Calculated properties

According to GFN1-xTB (tight binding), TiS (space group P-6m2) (+0.75% shear strain between [1-100] and [0001]) (remark: without LO-TO splitting) has a maximum zone-center phonon frequency (no LO-TO splitting) of 288 1/cm.
At the r2SCAN level, the Mg-Sr compound Mg$_{2}$Sr (space group I4$_{1}$/amd) shows a volume of 31.3 Å³ per atom. When Mg2Sr (P63/mmc) is measured, the volume is 31.40 Å³/atom (diffraction).
At the HSE06 level, the V-Cu-Zn compound VCuZn$_{6}$ (space group P4/mmm) (remark: without LO-TO splitting) shows a maximum zone-center phonon frequency (no LO-TO splitting) of 257 1/cm.
At the PBEsol level, BeSe (space group P42/mnm) (-1% uniaxial strain along [001]) shows a lowest ω$_{opt}$(Γ) (< 0 if imaginary) of 37.19 1/cm, a lattice thermal conductivity at 300 K, averaged over x, y and z of 39.66 W m-1 K-1, a κ$_{L}$ (⊥ c, 300 K) of 32.31 W m-1 K-1, a lattice thermal conductivity κ$_{L}$ along c at 300 K of 54.38 W m-1 K-1 and an orientation-averaged phonon thermal conductivity at 300 K for isotopically pure material of 51.66 W m-1 K-1.
According to r²SCAN+D3(BJ), HfSn$_{2}$O$_{6}$ (hafnium tin oxide) (space group P$\bar{3}$1m) (under uniaxial strain of +2.4% in the [0001] direction) has a low-frequency dielectric constant of 16.1.
According to HSE03+SOC, the Zr-Au-Cd compound Zr$_{3}$Au$_{2}$Cd (space group P4/mmm) has a calculated band gap E$_{g}$ of 0.00 eV.
At the PBEsol level, the Au-Ag-Zn compound Au$_{3}$AgZn$_{4}$ (space group R$\bar{3}$m) (external pressure of 10 GPa) shows a calculated band gap E$_{g}$ of 0.00 eV.
At the HSE06 level, CsMgAgS$_{2}$ (cesium magnesium silver sulfide) (space group Cmme) (biaxially strained by +3% in the (010) plane, cell otherwise fixed) (remark: without LO-TO splitting) shows a maximum zone-center phonon frequency (no LO-TO splitting) of 364 1/cm.
According to HSEsol, the V-Au compound VAu$_{3}$ (space group R$\bar{3}$m) has a calculated band gap E$_{g}$ of 0.00 eV.
According to r2SCAN, Ga5Al3Sb4As4 (space group Amm2) (+1.5% uniaxial strain along [100]) has a unit-cell parameter a of 4.244 angstrom, a unit-cell edge length b of 16.71 angstrom, a c-axis lattice parameter of 11.76 angstrom, a ρ$_{calc}$ of 4.844 g/cc, a mean NN distance of 2.535 angstrom and a distance from antimony to the closest atom in its first coordination shell of 2.616 angstrom.
According to rev-vdW-DF2, Nb6WAl (space group Pm-3) has a density of states N(E) averaged over approximately E$_{F}$ ± 0.2 eV of 0.776 states/eV per atom.
At the PBEsol level, CsCu2BiCl6 (space group R-3) (remark: without LO-TO splitting) shows a maximum zone-center phonon frequency (no LO-TO splitting) of 278 1/cm.
According to HSE06, Hf3W3Ge2Si (space group P-62m) (on the lattice of Ti3W3Ge2Si) has a density of states N(E) averaged over approximately E$_{F}$ ± 0.2 eV of 0.571 states/eV per atom.
At the PBEsol level, Cd3ZnS4 (space group P-43m) (remark: doubtful) shows an average high-frequency dielectric constant of 6.369 and a direction-averaged n(0) of 2.524.
According to r²SCAN+SOC, the Au-Cu compound Au$_{3}$Cu$_{2}$ (space group C2/m) has a formation energy of -0.04 eV atom⁻¹.
According to PBEsol, W2GaP (space group P4mm) has a lowest ω$_{opt}$(Γ) (< 0 if imaginary) of 134.2 1/cm.